## VAu (P4/nmm, tetragonal), cell parameters taken from TiAu
v2-sregTM results
net magnetization: 0.43 μ_B/atom

## Sc2InAlN4 (P3m1, trigonal)
r²SCAN results
harmonic mean of the directional hole effective masses: 0.649 m0

## LaGaIn2O6 (R-3, rhombohedral)
LDA results
remark: without LO-TO splitting
highest phonon wavenumber at q = 0 (without LO–TO splitting): 598 cm^-1

## MgP2O6 (magnesium metaphosphate) (P-31m, trigonal), cell parameters taken from MgAs2O6
HSE06 results
remark: without LO-TO splitting
highest phonon wavenumber at q = 0 (without LO–TO splitting): 830 cm^-1

## B1 tantalum carbide, shear strain of +0.75% between the [001] and [110] directions
LDA (VWN) results
calculated bandgap energy: 0.00 eV

## Pd5Ni (P4/mmm, tetragonal)
HSE06 results
density of states within about 0.2 eV of the Fermi energy: 0.467 states/eV per atom
spin polarisation near the Fermi level: -62.22 %
highest spin magnetic moment among all atomic sites: 1.395 μ_B

## AlN (R3m), -0.8% uniaxial strain along [0001]
PBEsol results
remark: without LO-TO splitting
highest phonon wavenumber at q = 0 (without LO–TO splitting): 851 cm^-1
experimental value: AlN (F-43m): highest zone-centre phonon 646 cm⁻¹ (film, infrared spectroscopic ellipsometry)

## Zr2CoSi2 (C2/m, monoclinic), +1.6% [010] uniaxial strain
PET-MAD-S 1.6 (machine-learned potential) results
remark: without LO-TO splitting
highest phonon wavenumber at q = 0 (without LO–TO splitting): 402 cm^-1